{"formula": "ordered Zn₀.₂₅Cd₀.₇₅S₀.₅Se₀.₅", "sg": "Cm, #8", "xc": "optB86b-vdW", "remark": "doubtful: it includes the strain energy of another functional's geometry", "ΔE_mix vs. Cm Cd₂SSe and Cm Zn₂SSe [meV atom⁻¹]": 13.60}
{"formula": "rock-salt CsBr", "sg": "Fm-3m", "xc": "AM05", "mean atomic volume [Å3/atom]": 48.3}
{"formula": "MgTiPt2", "sg": "P4/mmm", "xc": "LDA", "theoretical electronic band gap [eV]": 0.00}
{"formula": "Zr4GaSnC2", "sg": "P-6m2", "xc": "AM05", "mean atomic volume [Å3/atom]": 17.1}
{"formula": "CuAgZnSiSe₄", "sg": "I4̄, #82", "xc": "HSE06", "lattice parameter a [Å]": 5.602, "lattice constant c [Å]": 11.70, "theoretical density [g/cm^3]": 5.255, "average nearest-neighbor distance [Å]": 2.383}
{"formula": "Ga4NP2As", "sg": "Cm", "xc": "SevenNet-0 (machine-learned potential)", "mean atomic volume [Å3/atom]": 19.3}
{"formula": "PdCuSb2", "sg": "P-3m1", "xc": "LDA", "mean density of states in a window of roughly ±0.2 eV centred on E_F [states/eV per atom]": 0.413}
{"formula": "IrRh₂Ga₃", "sg": "P4/mmm, #123", "xc": "HSE06", "mean density of states in a window of roughly ±0.2 eV centred on E_F [states/eV per atom]": 0.242}
{"formula": "Al₃BN₂P₂", "sg": "P4̄m2, #115", "xc": "r²SCAN", "lattice parameter a [Å]": 3.322, "lattice constant c [Å]": 9.337, "theoretical density [g/cm^3]": 2.929, "average nearest-neighbor distance [Å]": 1.958}
{"formula": "SnGeSi₄", "sg": "P3m1, #156", "case": "-0.8% uniaxial deformation along [0001]", "xc": "SCAN", "mean density of states in a window of roughly ±0.4 eV centred on E_F [states/eV per atom]": 0.065}
{"formula": "Ca2PtSe", "sg": "R-3m", "xc": "PBEsol", "mean atomic volume [Å3/atom]": 24.5}
{"formula": "RbYS₂", "sg": "P6₃/mmc, #194", "case": "(101̄0)-plane biaxial strain: +0.75%", "xc": "r²SCAN50+SOC", "theoretical electronic band gap [eV]": 5.81, "measured": "RbYS2 (R-3m): band gap 4.04 eV (doped, band edge in photoluminescence excitation)"}
{"formula": "Sr₆SSe₃Te₂", "sg": "C2/m, #12", "xc": "r²SCAN", "theoretical electronic band gap [eV]": 2.29}
{"formula": "Ag2CdGeS4", "sg": "I-4", "xc": "PBEsol", "E_form [eV atom⁻¹]": -0.36}
{"formula": "ordered Ba₀.₅Sr₁.₅CoPdN", "sg": "Fmmm, #69", "case": "(010)-plane biaxial strain: +1%", "xc": "HSE06", "mean atomic volume [Å3/atom]": 21.2}
{"formula": "Rb₂CaMgSb₂", "sg": "P4̄m2, #115", "xc": "PBEsol", "lowest optical-branch frequency at the BZ center (negative for an imaginary mode) [1/cm]": 58.16}
{"formula": "RuPt2", "sg": "P-3m1", "xc": "PET-OMAD-S (machine-learned potential)", "remark": "without LO-TO splitting", "highest-frequency Γ mode without LO–TO splitting [1/cm]": 203}
{"formula": "Sc₂LiCuO₄", "sg": "R3̄m, #166", "case": "SL with (m, n) = (1, 1)", "xc": "HSE06", "E_form [eV atom⁻¹]": -2.80}
{"formula": "Rb₂SeF₆", "sg": "Fm3̄m, #225", "xc": "HSE06", "theoretical density [g/cm^3]": 3.553, "average nearest-neighbor distance [Å]": 2.197, "lattice parameter a [Å]": 8.795, "mean radius of the first coordination shell around the fluorine site [Å]": 1.933}
{"formula": "NiNb2O6", "sg": "C2/m", "xc": "PET-OMat-S (machine-learned potential)", "remark": "without LO-TO splitting", "highest-frequency Γ mode without LO–TO splitting [1/cm]": 835, "measured": "NiNb2O6 (columbite, orthorhombic, Pbcn): highest zone-centre phonon 882 cm⁻¹ (powder, 300 K, micro-Raman)"}
{"formula": "SnGe5SiC", "sg": "Pm", "xc": "GFN1-xTB (tight binding)", "mean atomic volume [Å3/atom]": 21.4}
{"formula": "Cu2HgGeTe2SSe", "sg": "Cm", "case": "-1.2% uniaxial strain along [001]", "xc": "PBEsol", "mean density of states in a window of roughly ±0.2 eV centred on E_F [states/eV per atom]": 0.095, "strain-induced change in total energy [meV atom⁻¹]": 0.709, "axial stress under uniaxial loading (tensile positive) [GPa]": -0.779}
{"formula": "Fe₃RuPt₈", "sg": "C2/m, #12", "xc": "AM05", "remark": "not the ground state", "mean density of states in a window of roughly ±0.4 eV centred on E_F [states/eV per atom]": 0.937, "degree of spin polarisation around E_F [%]": -1.84, "highest spin moment of any atom [μ_B]": 2.940}
{"formula": "Al₃AsSb₂", "sg": "P3m1, #156", "xc": "PET-OMAD-S (machine-learned potential)", "G_VRH [GPa]": 29.60, "E_Hill [GPa]": 75.14, "elastic stiffness constant C11 [GPa]": 98.40, "elastic stiffness constant C12 [GPa]": 33.60, "elastic stiffness constant C13 [GPa]": 29.07, "elastic stiffness constant C33 [GPa]": 107.9}
{"formula": "Sc4Al3Ga", "sg": "Cm", "xc": "PET-OMat-S (machine-learned potential)", "highest Γ-point phonon frequency of the simulation cell [1/cm]": 332.1}
{"formula": "K₂SrSnS₄", "sg": "I4̄2m, #121", "case": "-4.5% equibiaxial strain in (001), other strain components zero", "xc": "HLE16", "theoretical minimum direct energy gap [eV]": 3.133}
{"formula": "NbPt", "sg": "Pmma, #51", "case": "-1.6% uniaxial deformation along [001]", "xc": "r²SCAN+D3(BJ)", "mean density of states in a window of roughly ±0.2 eV centred on E_F [states/eV per atom]": 0.786, "average v_F [10⁵ m/s]": 4.419, "strain-induced change in total energy [meV atom⁻¹]": 4.387, "axial stress under uniaxial loading (tensile positive) [GPa]": -5.692}
{"formula": "ordered Pb₂CdSe₀.₅Te₂.₅", "sg": "P3m1, #156", "xc": "PET-OMat-S (machine-learned potential)", "lowest optical-branch frequency at the BZ center (negative for an imaginary mode) [1/cm]": 10.12}
{"formula": "Ti₃NbIr₂", "sg": "Cmmm, #65", "xc": "HISS", "mean density of states in a window of roughly ±0.2 eV centred on E_F [states/eV per atom]": 0.347}
{"formula": "ScBrI₂", "sg": "Cm, #8", "xc": "HSE06+D3", "theoretical density [g/cm^3]": 3.418, "average nearest-neighbor distance [Å]": 2.575, "lattice parameter a [Å]": 14.33, "lattice parameter b [Å]": 4.460, "lattice constant c [Å]": 6.359, "angle between the a and c axes of the conventional cell [degrees]": 115.1}
{"formula": "NiCu", "sg": "Pmmn, #59", "xc": "HISS", "remark": "doubtful", "mean atomic volume [Å3/atom]": 12.1}
{"formula": "In3P2As", "sg": "P-3m1", "case": "+1% uniaxial strain along [0001]", "xc": "r²SCAN+D3(BJ)", "theoretical electronic band gap [eV]": 0.00}